compound & space group & functional & result & expt. \\
\hline
tetragonal ZnMnSnO$_4$ & P4$_1$22, no. 91 & r²SCAN+U & magnitude of e²qQ/h at the Mn site 13.8 MHz; highest-frequency Mn NQR line 3.75 MHz; principal component of the electric field gradient at the tin site -4.45 ×10²¹ V/m²; Sn quadrupolar asymmetry parameter η$_Q$ 0.68 & - \\
triclinic C$_9$H$_{16}$O$_4$ & P$\bar{1}$, no. 2 & r²SCAN+rVV10 & DOS effective mass m$_d$* of the conduction band 12 m₀; conduction-band effective DOS at room temperature 1e+21 cm^-3; energy separation between the two lowest conduction bands 0.05 eV; effective mass of a hole (m*$_h$) 33 m₀; density of states effective mass of holes 13 m₀; effective valence band density of states (300 K) 1.2e+21 cm^-3 & - \\
tetragonal HoOs$_2$Si$_2$ & I4/mmm, no. 139 & r2SCAN & formation energy -0.79 eV atom⁻¹ & - \\
orthorhombic Y$_2$OTe$_2$ & Ibam, no. 72 & r²SCAN+rVV10 & DOS effective mass m$_d$* of the conduction band 0.43 m₀; conduction-band effective DOS at room temperature 7.1e+18 cm^-3; energy separation between the two lowest conduction bands 1.71 eV; effective mass of a hole (m*$_h$) 0.37 m₀; density of states effective mass of holes 0.38 m₀; effective valence band density of states (300 K) 5.9e+18 cm^-3 & - \\
tetragonal Rb$_3$CdH$_5$ & I4/mcm, no. 140 & r2SCAN & formation energy -0.25 eV atom⁻¹ & - \\
triclinic Bi$_2$FePd$_3$O$_8$ & P$\bar{1}$, no. 2 & r²SCAN+U & shear elastic modulus 59.8 GPa; Young's modulus 151 GPa; Poisson's ratio 0.26; ρ 8.64 g/cm^3; inverse volume compressibility 99.2 GPa; elastic anisotropy (universal index) 0.67 & - \\
rhombohedral AgSn$_2$Bi & R$\bar{3}$m, no. 166 & r²SCAN+rVV10 & volume-specific absorption cross-section σ$_{abs}$/V of a small sphere in H₂O (400–700 nm) 8.8 μm²/μm³; volume-specific absorption cross-section σ$_{abs}$/V of a small sphere in H₂O (700–1350 nm) 1.3 μm²/μm³ & - \\
orthorhombic YRh$_2$Al$_5$ & Immm, no. 71 & r2SCAN & hyperbolic window width 0.00 eV; absorptive part ε$_2$ of the interband dielectric function averaged from 800 to 2500 nm 37 & - \\
Y2NiPt3Al2 & P3m1 & r2SCAN & Im ε$_{inter}$ at ħω = 3 eV 9.5; Im ε$_{inter}$ at ħω = 5 eV 6.7 & - \\
RbCuNpS3 & Cmcm & r2SCAN & 4p-projected electron count per Rb site in the occupied bands 6.0; DOS-weighted average of E − E$_{VBM}$ over occupied Rb 4p states -10.78 eV; 3d-projected electron count per Cu site in the occupied bands 9.7; DOS-weighted average of E − E$_{VBM}$ over occupied Cu 3d states -1.94 eV; 6d-projected electron count per Np site in the occupied bands 2.4; 5f-projected electron count per Np site in the occupied bands 4.0 & - \\
cubic CdZn$_3$S$_4$ & P$\bar{4}$3m, no. 215 & HSE06 & calculated smallest direct gap 2.94 eV; calculated band gap with SOC 2.92 eV & Cd0.25Zn0.75S (alloy, P63mc): band gap 3.2 eV (film, optical absorption) \\
orthorhombic La$_3$Mg$_2$Au$_3$Al & Amm2, no. 38 & r2SCAN & unscreened Drude plasma frequency ħω_p 3.18 eV; lowest principal unscreened plasma frequency 2.41 eV; energy of the lowest-lying plasmon 11.56 eV; Q$_{LSP}$ (−ε′/ε″) at 633 nm 0.31; α$_s$ (opaque sample) 39 %; light transmittance τ$_v$ of a 10 nm layer 27 % & - \\
La3Ag2Sn & Cmmm & r2SCAN & reflectance at 450 nm 46 %; reflectance at 550 nm 51 %; reflectance at 633 nm 53 %; reflectance at 650 nm 54 % & - \\
trigonal Rb$_2$PbF$_6$ & P$\bar{3}$m1, no. 164 & r2SCAN & Pugh's ratio B/G 1.93; compressional wave velocity 3.00 km s⁻¹; transverse wave speed c$_T$ 1.66 km s⁻¹; Debye velocity 1.85 km s⁻¹; Debye temperature θ$_D$ 212 K; amorphous limit of the lattice thermal conductivity 0.52 W/mK & - \\
monoclinic FeSbO$_2$At & P2$_1$/m, no. 11 & r²SCAN+rVV10 & formation energy -0.97 eV atom⁻¹ & - \\
rhombohedral Zr$_3$Ni$_8$In & R3m, no. 160 & r2SCAN & 4d-projected local density of states at the Fermi level per eV per zirconium atom 0.58; 3d-projected local density of states at the Fermi level per eV per nickel atom 0.59; 5s-projected local density of states at the Fermi level per eV per indium atom 0.058; 5p-projected local density of states at the Fermi level per eV per indium atom 0.47 & - \\